Calculated properties

Task: estimate the PBEsol result for orthorhombic lithium magnesium indium oxide LiMgInO3 (No. 44).
Answer: ΘD (elastic) 603.6 K

Task: estimate the r2SCAN result for a neutral vacancy on the Cu sublattice (V_Cu) in monoclinic potassium magnesium copper sulfide KMgCuS2 (No. 13) (40-atom cell).
Answer: average outward movement of the atoms coordinating the defect site -0.613 Å and maximum host-atom displacement 0.623 Å

Q: What does PBEsol give for Mg substituting for Li (Mg_Li) in tetragonal LiLa2AuO2Se2 (No. 115) (1 in 4)?
A: The unit-cell parameter a is 4.090 Å, the length of lattice vector c is 9.065 Å, the average nearest-neighbor distance at the 8-coordinate dopant site is 2.799 Å and the volumetric strain based on volume per atom is 1.846 %.

Q: What does LDA give for monoclinic potassium nitrite(001) (No. 14) (10.1 Å film) (remark: doubtful: it includes the strain energy of another functional's geometry)?
A: The surface energy σ is 0.2 J/m2.

Q: What does HSE06 give for tetragonal Ca4GeS5(100) (No. 79) (4.4 Å film)?
A: The EA is 2.7 eV.

Q: What does PBEsol+DMFT give for Fe substituting for Si (Fe_Si) in B2 cobalt monosilicide (1 in 16)?
A: The maximum long-time d-shell magnetic moment in the paramagnetic phase is 2.344 μB and the largest instantaneous d-shell moment m_inst is 2.572 μB.

Task: estimate the PBEsol result for Ag substituting for Mn (Ag_Mn) (next to 4 Co and 4 Mn) in inverse Heusler Mn2CoGa (No. 216) (1 in 16) (remark: doubtful).
Answer: substitutional energy 2.1 eV

Task: estimate the r2SCAN result for tetragonal magnesium lanthanum germanide Mg3La4Ge (No. 123).
Answer: V/N 30 Å^3/atom

Task: estimate the LDA result for triclinic barium lanthanum ruthenium oxide Ba2LaRuO6 (No. 2) (remark: not the ground state; doubtful: the moment doesn't fit the electron count, so bands are partly filled on this k-mesh).
Answer: max. atomic spin moment ms 1.658 μB
Experiment gives Ba2LaRuO6 (P-1) an ordered moment of 1.96 μB (powder, for Ru, neutron diffraction).

Task: estimate the HSE06 result for neutral interstitial O (O_i) in monoclinic Ba2VPO7 (No. 8) (33-atom cell, from the pure elements).
Answer: defect formation enthalpy ΔHf 0.9 eV

Task: estimate the PET-OMat-S (machine-learned potential) result for monoclinic intermetallic CoCu2(001) (No. 10) (12.3 Å film).
Answer: surface energy σ 1.9 J/m2

Task: estimate the r2SCAN result for the (110) surface of Ta3WMo2 (P4/mmm) (6.8 Å film).
Answer: surface energy σ 3.1 J/m2

Task: estimate the PBEsol result for a neutral vacancy on the Ge sublattice (V_Ge) (site 6 of 6) in triclinic SnSi6CGe6 (No. 1) (28-atom cell) (remark: doubtful: it relaxed to a cell whose proportions differ from the given one's by over 8%).
Answer: average DOS within approximately ±0.4 eV of the Fermi level 0.211 states/eV per atom

Q: What does r2SCAN+SOC give for Cl substituting for P (Cl_P) in tetragonal lanthanum rhodium phosphide LaRhP (No. 109) (1 in 10)?
A: The average DOS within approximately ±0.4 eV of the Fermi level is 0.511 states/eV per atom.

Q: What does r2SCAN give for orthorhombic intermetallic HfZrIr2Sn2 (No. 31)?
A: The E_f is -0.6 eV atom⁻¹.

Task: estimate the r2SCAN result for a neutral vacancy on the Al sublattice (V_Al) (site 1 of 3) in tetragonal intermetallic MgY2Pd3Al4 (No. 115) (30-atom cell).
Answer: average outward movement of the atoms coordinating the defect site -0.272 Å and maximum host-atom displacement 0.275 Å

Task: estimate the HSEsol result for tetragonal cesium ruthenium oxide Cs4RuO4(001) (No. 87) (8.8 Å film) (remark: not the ground state).
Answer: valence band maximum below the vacuum level 3.0 eV

Task: estimate the r2SCAN result for orthorhombic intermetallic RuNiPt4 (No. 38).
Answer: V/N 15 Å^3/atom

Q: What does mBEEF give for Sn substituting for As (Sn_As) (site 2 of 2) in tetragonal In4As3Sb (No. 115) (1 in 12) (remark: doubtful: it includes the strain energy of another functional's geometry)?
A: The substitutional energy is 1.4 eV.

Q: What does PBEsol give for orthorhombic intermetallic SrMgPtGa2 (No. 44)?
A: The ΘD (elastic) is 225.8 K.

Task: estimate the PBEsol result for In substituting for Sn in TlSn2Br5 (Fmmm) (1 in 8) (remark: doubtful: the moment doesn't fit the electron count, so bands are partly filled on this k-mesh).
Answer: net spin magnetization integrated over the cell 0.500 μB and max. atomic spin moment ms 0.157 μB

Q: What does HSE06 give for Cs substituting for K (Cs_K) (site 2 of 2) in orthorhombic K2Li4AsSb (No. 25) (1 in 8)?
A: The computed widest gap in the density of states around EF is 1.237 eV and the computed HOMO-LUMO gap is 1.237 eV.

Task: estimate the r2SCAN result for a (100)-oriented film of hafnium digermanide (about 8 Å thick, with Pb for the outermost Ge).
Answer: average DOS within approximately ±0.2 eV of the Fermi level 0.542 states/eV per atom

Task: estimate the HSE06 result for cubic RaPo(001) (No. 225) (14.6 Å film).
Answer: computed minimum direct band gap 2.261 eV

Q: What does PBEsol give for a sheet of GeSbTe3?
A: The work function φ is 4.9 eV.

Q: What does r2SCAN give for triclinic CdCu5As2S6Se2 (No. 1) (close pair)?
A: The d_min(Cd–Cd) is 3.986 Å.

Q: What does PBEsol give for a neutral Pt vacancy (site 5 of 5) in NbMnPt14 (P4/mmm) (32-atom cell, from the pure elements)?
A: The defect formation enthalpy ΔHf is 1.6 eV.

Task: estimate the r2SCAN result for orthorhombic silver(II) fluoride(010) (No. 60) (15.9 Å film) (remark: doubtful).
Answer: work function φ 7.4 eV

Q: What does r2SCAN+SOC give for rhombohedral scandium zirconium phosphide ScZrP2(11-20) (No. 166) (3.7 Å film) (remark: doubtful)?
A: The average DOS within approximately ±0.2 eV of the Fermi level is 0.491 states/eV per atom.

Q: What does r2SCANh give for Sn substituting for Se in GeSe2 (I-42d) (1 in 32)?
A: The computed widest gap in the density of states around EF is 1.994 eV and the computed HOMO-LUMO gap is 1.994 eV.
Measurements on undoped GeSe2 (amorphous) find an optical gap of 2.24 eV (298 K, approximate).

Task: estimate the PBEsol result for Rb4KF5 (I4/mmm).
Answer: V/N 21 Å^3/atom

Q: What does MACE-MPA-0 (machine-learned potential) give for rhombohedral CsAcSSe(11-20) (No. 160) (8.9 Å film)?
A: The surface energy σ is 0.5 J/m2.